| formula | space group | functional | result | experimental value |
|---|---|---|---|---|
| CoMnVN3 | Cm | r²SCAN | ρ 5.09 g/cm3; E<sub>coh</sub> per atom 5.07 eV atom⁻¹ | - |
| SrZrO<sub>3</sub> | Imma | HSE06 | average volume per atom 14 Å^3/atom | SrZrO3 (Pnma): volume = 13.79 Å³/atom (diffraction) |